Formula & Space group & Case & Functional & Remark & Result & expt. \\
\hline
RhRuMnHf & F$\bar{4}$3m, No. 216 & - & hybrid DFT (HSE06) & - & net magnetic moment 1.14 μB/atom & - \\
MgNaRbO$_{2}$ & C2/c, No. 15 & - & hybrid DFT (HSE06) & without LO-TO splitting & highest zone-center phonon frequency 568 cm-1 & - \\
PbS & P21/m & - & DFT (LDA) & - & volume 27.0 Å³/atom & PbS (Fm-3m): volume = 26.06 Å³/atom (250 K, diffraction) \\
AlZr$_{5}$ & Cmmm, No. 65 & - & DFT-PBEsol & - & lowest optical phonon at the zone centre (negative if imaginary) 91.38 cm⁻¹ & - \\
Ge$_{3}$C & C2/m, No. 12 & - & GFN1-xTB (tight binding) & - & bulk modulus 96 GPa & - \\
TaRhCoZn & I-4m2 & at 20 GPa & PET-MAD-S 1.6 (machine-learned potential) & - & lowest optical phonon at the zone centre (negative if imaginary) 174.1 cm⁻¹ & - \\
B2 RuSi & - & under uniaxial strain of -3.6% in the [111] direction, other dimensions fixed & WC & - & density of states within about 0.2 eV of the Fermi level 0.095 states/eV per atom & - \\
Pb$_{3}$Sb$_{2}$S$_{4}$Te$_{2}$ & R$\bar{3}$m, No. 166 & - & DFT (LDA) & - & shear modulus (Hill average) 29.15 GPa; Young's modulus (Hill average) 72.94 GPa; elastic constant C11 100.6 GPa; elastic constant C12 27.65 GPa; elastic constant C13 32.96 GPa; elastic constant C33 61.17 GPa & - \\